Crystal, Symmetry, System, Method, Atomic volume [A^3/atom], measured
Li2NaO9, "Imm2, No. 44", -, SCAN+rVV10, 9.9, -
GeO2, Pa-3, -, SOGGA, 8.7, GeO2 (P42/mnm): volume 9.20 Å³/atom (diffraction)
BiAsSe2Te, P21/m, at 3 GPa, PET-OMAD-S+D3(BJ) (machine-learned potential), 24.1, -
Ru3Ir, "Pmmm, No. 47", -, PET-OMAD-S (machine-learned potential), 13.5, -
RbAg3Mg4Sb4, I4mm, -, MS-B86bl, 32.2, -
rhombohedral PZO, "R3m, No. 160", -, HSE12s, 14.5, "PbZrO3 (Pbam): volume 14.27 Å³/atom (100 K, diffraction)"
BaNiIn, P-6m2, -, DFT (LDA), 26.2, -
HgZn2CdSeTe3, "Cm, No. 8", -1% isotropic strain within the (001) plane, DFT-PBEsol, 29.3, -